Calculated properties

* lanthanum platinum silicide LaPtSi in Fdd2, no. 43: r²SCAN lattice parameter a 6.043 angstrom, b 6.048 angstrom, c-axis length 14.60 angstrom, mass density 9.015 g cm⁻³, nearest-neighbor distance averaged over all atoms 2.696 angstrom, mean Pt–neighbor distance (3 nearest neighbors) 2.451 angstrom
* SrBaAsI in R3m, no. 160: HSE lattice parameter a 4.725 angstrom, c-axis length 24.33 angstrom, mass density 4.519 g cm⁻³, nearest-neighbor distance averaged over all atoms 3.265 angstrom, distance from iodine to the closest atom in its first coordination shell 3.585 angstrom, longest I–X distance (X = first-shell neighbor) 3.729 angstrom
* Sn3TeSe5 in R3, no. 146, biaxially strained by +0.75% in the (0001) plane: r2SCAN+rVV10 lattice parameter a 6.763 angstrom, c-axis length 18.86 angstrom, mass density 5.860 g cm⁻³, nearest-neighbor distance averaged over all atoms 2.740 angstrom, distance from tin to the closest atom in its first coordination shell 2.718 angstrom, longest Sn–X distance (X = first-shell neighbor) 2.909 angstrom
* S in Cmme, no. 67, 8 GPa: HSE06+D3 lattice parameter a 3.677 angstrom, b 8.839 angstrom, c-axis length 4.594 angstrom, mass density 2.852 g cm⁻³, nearest-neighbor distance averaged over all atoms 1.847 angstrom, distance from sulfur to the closest atom in its first coordination shell 1.847 angstrom; vs experiment: S (rhombic α, Fddd) at ambient pressure: density 2.07 g/cm³ (293 K)
* CuIr3 intermetallic in Cmmm, no. 65, ε_[100] = -1.2%, uniaxial: GGA-PBEsol lattice parameter a 5.250 angstrom, b 7.707 angstrom, c-axis length 2.673 angstrom, mass density 19.66 g cm⁻³, nearest-neighbor distance averaged over all atoms 2.625 angstrom, distance from copper to the closest atom in its first coordination shell 2.625 angstrom
* Zr2SiAsTe2 in P-4m2, no. 115, biaxially strained by +2.25% in the (001) plane: r2SCAN+D3(BJ) lattice parameter a 3.812 angstrom, c-axis length 9.688 angstrom, mass density 6.378 g cm⁻³, nearest-neighbor distance averaged over all atoms 2.831 angstrom, distance from zirconium to the closest atom in its first coordination shell 2.800 angstrom, longest Zr–X distance (X = first-shell neighbor) 2.998 angstrom
* scandium zirconium nitride ScZrN in P-6m2, no. 187, biaxially strained by +0.75% in the (11-20) plane: r²SCAN lattice parameter a 3.204 angstrom, c-axis length 10.93 angstrom, mass density 5.160 g cm⁻³, nearest-neighbor distance averaged over all atoms 2.367 angstrom, distance from nitrogen to the closest atom in its first coordination shell 2.174 angstrom, longest N–X distance (X = first-shell neighbor) 2.340 angstrom
* ZrTi2Pt3Si3 in P3m1, +2% biaxial strain in the (0001) plane: r²SCAN lattice parameter a 4.285 angstrom, c-axis length 10.19 angstrom, mass density 8.779 g cm⁻³, nearest-neighbor distance averaged over all atoms 2.535 angstrom, distance from zirconium to the closest atom in its first coordination shell 2.640 angstrom, longest Zr–X distance (X = first-shell neighbor) 2.657 angstrom
* Zn2Cd4SeS3Te2 in C2, no. 5, biaxially strained by -4.5% in the (001) plane: HSE lattice parameter a 5.723 angstrom, b 17.22 angstrom, c-axis length 6.322 angstrom, mass density 5.389 g cm⁻³, nearest-neighbor distance averaged over all atoms 2.507 angstrom, distance from selenium to the closest atom in its first coordination shell 2.491 angstrom
* HfIr3 intermetallic in Pm-3m, no. 221: r²SCAN lattice parameter a 3.942 angstrom, mass density 20.47 g cm⁻³, nearest-neighbor distance averaged over all atoms 2.787 angstrom, mean Hf–neighbor distance (12 nearest neighbors) 2.787 angstrom; vs experiment: a = 3.926 Å (diffraction)
* SiC in Imm2, no. 44: GGA-PBEsol lattice parameter a 3.085 angstrom, b 9.349 angstrom, c-axis length 4.502 angstrom, mass density 3.076 g cm⁻³, nearest-neighbor distance averaged over all atoms 1.753 angstrom, mean Si–neighbor distance (2 nearest neighbors) 1.915 angstrom; vs experiment: SiC (mixed 4H and 6H, P63mc): density 3.21 g/cm³ (ceramic, sintered with 1.5 wt% C added, about 0.6 wt% O in powder)
* Sr3SSe2 in P-3m1, no. 164, ε_[1-100] = +0.5%, uniaxial: HSE lattice parameter a 4.392 angstrom, c-axis length 10.71 angstrom, mass density 4.213 g cm⁻³, nearest-neighbor distance averaged over all atoms 3.085 angstrom, distance from sulfur to the closest atom in its first coordination shell 3.051 angstrom, longest S–X distance (X = first-shell neighbor) 3.059 angstrom
* SnIn5Sb3Te in P1, no. 1: r²SCAN lattice parameter a 6.588 angstrom, b 8.063 angstrom, c-axis length 8.075 angstrom, mass density 5.505 g cm⁻³, nearest-neighbor distance averaged over all atoms 2.821 angstrom, mean Sb–neighbor distance (4 nearest neighbors) 2.843 angstrom
* zinc-blende HgSe in F-43m, no. 216: r²SCAN lattice parameter a 6.184 angstrom, mass density 7.854 g cm⁻³, nearest-neighbor distance averaged over all atoms 2.678 angstrom, distance from mercury to the closest atom in its first coordination shell 2.678 angstrom, longest Hg–X distance (X = first-shell neighbor) 2.678 angstrom; vs experiment: a = 6.08 Å (zincblende), density 8.3 g/cm³ (tiemannite)
* yttrium niobium oxide YNbO4 in P2/c, no. 13, 7.5 GPa: r²SCAN lattice parameter a 5.052 angstrom, b 5.319 angstrom, c-axis length 5.247 angstrom, mass density 5.814 g cm⁻³, nearest-neighbor distance averaged over all atoms 1.954 angstrom, distance from oxygen to the closest atom in its first coordination shell 1.850 angstrom; vs experiment: YNbO4 (β-fergusonite, C2/c) at ambient pressure: density 5.57 g/cm³ (calculated from cell)
* cadmium zinc sulfide CdZn3S4 in R3m, no. 160, 3 GPa: r²SCAN lattice parameter a 3.826 angstrom, c-axis length 38.15 angstrom, mass density 4.499 g cm⁻³, nearest-neighbor distance averaged over all atoms 2.326 angstrom, distance from sulfur to the closest atom in its first coordination shell 2.293 angstrom, longest S–X distance (X = first-shell neighbor) 2.492 angstrom
* K2Na2SSe in P4mm: r²SCAN lattice parameter a 4.654 angstrom, c-axis length 7.561 angstrom, mass density 2.385 g cm⁻³, nearest-neighbor distance averaged over all atoms 2.968 angstrom, mean Na–neighbor distance (4 nearest neighbors) 2.853 angstrom
* potassium calcium magnesium phosphide K2CaMgP2 in P-4m2, no. 115: HSE lattice parameter a 4.708 angstrom, c-axis length 7.576 angstrom, mass density 2.023 g cm⁻³, nearest-neighbor distance averaged over all atoms 2.956 angstrom
* strontium iridium gold carbide Sr2IrAuC in P4/mmm, no. 123: r²SCAN lattice parameter a 5.490 angstrom, c-axis length 3.835 angstrom, mass density 8.281 g cm⁻³, nearest-neighbor distance averaged over all atoms 2.535 angstrom
* magnesium zirconium nitride MgZrN2 in R-3m, no. 166, 15 GPa: r²SCAN lattice parameter a 3.148 angstrom, c-axis length 14.94 angstrom, mass density 5.576 g cm⁻³, nearest-neighbor distance averaged over all atoms 2.195 angstrom, distance from nitrogen to the closest atom in its first coordination shell 2.187 angstrom, longest N–X distance (X = first-shell neighbor) 2.220 angstrom
* IF3 in Cmc21, no. 36: rVV10 (remark: doubtful: the cell's symmetry or starting geometry may have kept it from a lower structure) lattice parameter a 5.228 angstrom, b 7.715 angstrom, c-axis length 6.860 angstrom, mass density 4.414 g cm⁻³, nearest-neighbor distance averaged over all atoms 2.035 angstrom, distance from fluorine to the closest atom in its first coordination shell 1.957 angstrom
* hexagonal-diamond Ge, biaxially strained by +2.4% in the (11-20) plane: r²SCAN lattice parameter a 4.060 angstrom, c-axis length 6.760 angstrom, mass density 5.080 g cm⁻³, nearest-neighbor distance averaged over all atoms 2.472 angstrom, distance from germanium to the closest atom in its first coordination shell 2.472 angstrom, longest Ge–X distance (X = first-shell neighbor) 2.519 angstrom; vs experiment: Ge (P63/mmc): a = 3.986, c = 6.577 Å (nanostructure, synchrotron X-ray diffraction); unstrained Ge (Fd-3m): density 5.33 g/cm³ (300 K)
* Zr2Ni2Sn intermetallic in Cmmm, no. 65: r²SCAN lattice parameter a 4.021 angstrom, b 13.14 angstrom, c-axis length 3.321 angstrom, mass density 7.920 g cm⁻³, nearest-neighbor distance averaged over all atoms 2.576 angstrom
* Ga3InTe2S2 in P3m1, no. 156: r2SCAN+D3(BJ) lattice parameter a 3.892 angstrom, c-axis length 16.41 angstrom, mass density 4.964 g cm⁻³, nearest-neighbor distance averaged over all atoms 2.515 angstrom, distance from indium to the closest atom in its first coordination shell 2.607 angstrom, longest In–X distance (X = first-shell neighbor) 2.761 angstrom